Simulation summary

Nb1 O4 Ru1 [No. 65] ((100) plane strained biaxially by +1.6%) was studied in DFT-PBE, where its D(E) averaged from about 0.2 eV below to about 0.2 eV above E_F equals 0.645 states/eV per atom, its spin polarization near E_F equals -51.49 %, its largest single-site spin moment (m_max) equals 0.634 μB, its energy difference ΔE with respect to the unstrained lattice equals 8.441 meV/atom and its mean in-plane stress σ_∥ (positive = tensile) equals 6.746 GPa.
Na2CaOF2 [P4/mmm] (+1% uniaxial strain along [001]) was studied in revPBE+D3(BJ), where its volume equals 17.1 Å³/atom.
Within DFT-HSE06, ordered CdTe0.5Se0.5 [No. 115] ((001) plane strained biaxially by -3%) is found to have a theoretical electronic band gap of 1.20 eV.
Within DFT-PBE, α-Zr [P63/mmc] (+2% biaxial strain in the (10-10) plane) is found to have a unit cell dimension c of 5.275 Å, a calculated density of 6.329 g/cm³, a nearest-neighbor distance averaged over all atoms of 3.208 Å, a d_min(Zr–first shell) of 3.208 Å, a distance from zirconium to the furthest atom in its first coordination sphere of 3.298 Å and a lattice strain perpendicular to the (10-10) planes of -1.733 %. In the lab, unstrained Zr (P63/mmc) shows a density of 6520 kg/m³, or 6.52 g/cm³ (standard conditions). In the lab, unstrained Zr (α, P63/mmc) shows a = 3.23, c = 5.14 Å.
Within DFT-PBE, GaB4N3P2 [R3m] (remark: doubtful: it includes the strain energy of another functional's geometry) is found to have an E_form of -0.33 eV per atom.
TiAl [P4/nmm] (+1% uniaxial strain along [110]) was studied in DFT-PBEsol, where its volume equals 16.1 Å³/atom.
Within DFT-PBE, rock-salt SnTe [Fm-3m] is found to have a calculated density of 6.204 g/cm³, a nearest-neighbor distance averaged over all atoms of 3.206 Å, a unit-cell edge length a of 6.413 Å and a mean distance between the tin site and the 6 closest atoms of 3.206 Å. In the lab, it shows a density of 6.5 g/cm³ (cubic, 298 K) and a = 6.325 Å (NaCl type).
ordered CdS0.5Se0.5 [No. 156] (-4.5% (0001) biaxial strain, out-of-plane dimension fixed) was studied in MACE-MPA-0 (machine-learned potential), where its energy difference ΔE with respect to the unstrained lattice equals 39.39 meV/atom and its mean in-plane stress σ_∥ (positive = tensile) equals -5.465 GPa.
Within DFT-PBEsol, Y2InGaO6 [P-6m2] (+1% biaxial strain in the (10-10) plane, other dimensions held) is found to have a m_e* of 0.37 m_e.
Within DFT-PBEsol, ordered InP0.5Sb0.5 [No. 160] (at a pressure of 4 GPa) is found to have a unit-cell edge length a of 4.269 Å, a unit cell dimension c of 21.09 Å, a calculated density of 5.724 g/cm³, a nearest-neighbor distance averaged over all atoms of 2.561 Å, a d_min(In–first shell) of 2.493 Å and a distance from indium to the furthest atom in its first coordination sphere of 2.745 Å.
Cr1 Na1 O2 [No. 12] was studied in DFT-PBEsol, where its unit-cell edge length a equals 5.045 Å, its b equals 2.981 Å, its unit cell dimension c equals 5.593 Å, its calculated density equals 4.443 g/cm³, its nearest-neighbor distance averaged over all atoms equals 2.084 Å and its β (conventional cell) equals 108.1 deg.
Within DFT-r2SCAN, YAl2 [Fd-3m] is found to have a Poisson's ratio (Voigt–Reuss–Hill average) of 0.191, an aggregate compressional wave velocity V_P of 6.661 km/s, a polycrystalline transverse sound velocity of 4.115 km/s and an elastic Debye temperature θ_D of 496.2 K. As measured, YAl2 (Fd-3m) has a Debye temperature of 289 K (MgCu2 type, from Bloch-Grüneisen fit to resistivity, Bloch-Grüneisen resistivity fit).
Within DFT-PBEsol, InGaPSb [R3m] (-1.5% biaxial strain in the (0001) plane) is found to have a lattice strain perpendicular to the (0001) planes of 0.968 %.
SiP2O7 [P63/m] (+3% biaxial strain in the (0001) plane) was studied in DFT-r2SCAN, where its theoretical electronic band gap equals 6.54 eV.
Al1 O4 Ta1 [No. 65] was studied in WC, where its m_e* equals 0.83 m_e.
Within DFT-r2SCAN, O3 Ru1 Sr1 [No. 140] ((110) plane strained biaxially by +0.5%) is found to have a D(E) averaged from about 0.2 eV below to about 0.2 eV above E_F of 0.261 states/eV per atom, a spin polarization near E_F of -84.49 %, a largest single-site spin moment (m_max) of 1.436 μB, an energy difference ΔE with respect to the unstrained lattice of 0.669 meV/atom and a mean in-plane stress σ_∥ (positive = tensile) of 1.939 GPa. In experiments on unstrained O3 Ru1 Sr1 (Pnma), the ordered moment is 1.4 μB (for Ru, neutron powder diffraction).
Within rev-vdW-DF2, C2 Ge1 Si2 Sn1 [No. 156] is found to have a volume of 15.2 Å³/atom.
Within DFT-PBE, Ge1 In2 O7 Si1 [No. 8] is found to have a volume of 12.9 Å³/atom.
Within PET-OMat-S (machine-learned potential), Cr2 K1 O6 Y1 [No. 123] is found to have a lowest optical phonon frequency at Γ (imaginary shown as negative) of -96.36 cm⁻¹.
Within DFT (LDA), In1 N4 Sc1 Y2 [No. 160] ((0001) plane strained biaxially by -3.6%) is found to have a m_h* (harmonic average over directions) of 0.421 m_e.
Within DFT-PBEsol, Mo1 S4 Sn1 [No. 65] is found to have an E_form of -0.32 eV per atom.
Within DFT-r2SCAN, hexagonal WO3 [No. 191] is found to have a volume of 15.0 Å³/atom. Experimentally, it has a volume of 14.99 Å³/atom (diffraction).
Within SevenNet-l3i5 (machine-learned potential), SnSiGe [Cm] (-0.8% biaxial strain in the (100) plane) is found to have a lowest optical phonon frequency at Γ (imaginary shown as negative) of 63.12 cm⁻¹.
Within DFT-PBEsol, a 2D slab of Cl3 Cr1 (strained +2% along both in-plane axes) is found to have a lowest optical phonon frequency at Γ (imaginary shown as negative) of 103.0 cm⁻¹.